With rVV10, we obtain for wurtzite CuH a volume of 8.3 A^3/atom. As measured, it has a volume of 8.36 Å³/atom (diffraction).
Calculations on C15 Ir2Sc with SCAN yield a unit-cell edge length a of 7.302 Å. In experiments on it, a = 7.348 Å (C15).
With DFT-PBEsol, we obtain for FeSi-type MnSi a Mn spin magnetic moment ms of 0.91 μ_B. Experimentally, MnSi (P213) has an ordered moment of 0.4 μB (cubic B20, for Mn, 0 K).
With r2SCAN+rVV10, we obtain for yellow-phase CsSnI3 (space group Pnma) a cohesive energy per atom of 2.79 eV per atom.
With LAK, we obtain for cubic ZrBaO3 (space group Pm-3m) a calculated min. direct gap of 4.07 eV. When ZrBaO3 (Pm-3m) is measured, the smallest direct gap is 5.3 eV (cubic perovskite, Γ-Γ).
Calculations on HfCs2F6 (space group P-3m1) with DFT-PBE yield a formation energy from the elements of -3.44 eV per atom.
With r2SCANh, we obtain for hexagonal ReB2 an elastic tensor component C33 of 1109 GPa, an elastic tensor component C44 of 287 GPa and an elastic tensor component C66 of 262 GPa. Experimentally, it has a C33 of 1023 GPa (hexagonal ReB2 type, 295 K, resonant ultrasound spectroscopy), a C44 of 269 GPa (hexagonal ReB2 type, 295 K, resonant ultrasound spectroscopy) and a C66 of 241 GPa (hexagonal ReB2 type, 295 K, resonant ultrasound spectroscopy).
With HSE06+D3, we obtain for NiYSi3 (space group Cmmm) a formation energy from the elements of -0.85 eV per atom.
With vdW-DF3-opt2, Reuss's bound, as under hydrostatic pressure, we obtain for rhombohedral Bi2Te3 (space group R-3m) a bulk elastic modulus of 29 GPa. In the lab, it shows a bulk modulus of 32.5 GPa (alpha, rhombohedral tetradymite).
With revPBE+D3, we obtain for B2 ScIr (space group Pm-3m) a unit-cell edge length a of 3.174 Å. When it is measured, a = 3.205 Å (CsCl type).
Calculations on wurtzite MgTe with BLYP yield a formation energy from the elements of -1.08 eV per atom. Experimentally, MgTe (P63mc) has a formation enthalpy of -208 kJ/mol, or -1.08 eV/atom (powder, tabulated experimental enthalpy).
With LAK, we obtain for CoSc2 (space group I4/mcm) a volume of 20.1 A^3/atom. When it is measured, the volume is 19.04 Å³/atom (diffraction).
Calculations on alpha-MnSO4 with SCAN yield a unit-cell edge length a of 5.265 Å, a cell parameter along the b axis of 8.027 Å and a c-axis length of 6.778 Å. Measurements on MnSO4 (Cmcm) find a = 5.267, b = 8.046, c = 6.848 Å (diffraction, on the paper's own axes).
Calculations on α-IrV (space group Cmmm) with DFT-HSE06 yield a volume of 13.6 A^3/atom. In the lab, it shows a volume of 13.67 Å³/atom (diffraction).
With revTPSS, we obtain for wurtzite BeO (space group P63mc) a unit-cell edge length a of 2.705 Å and a c-axis length of 4.395 Å. When BeO (P63mc) is measured, a = 2.698 Å.
With DFT-r2SCAN, we obtain for Mn3Sn (space group P63/mmc) a formation energy from the elements of -0.04 eV per atom.